First-principles data

formula & symmetry & system & theory & cell volume per atom [Å3/atom] & measured \\
\hline
LaCuS2 & P3m1 & at 1 GPa & DFT (PBEsol) & 21.5 & LaCuS2 (P21/c) at ambient pressure: volume = 20.86 Å³/atom (diffraction) \\
sodium lithium magnesium chloride (NaLiMgCl$_4$) & P2/m & - & r2SCAN+D3(BJ) & 21.0 & - \\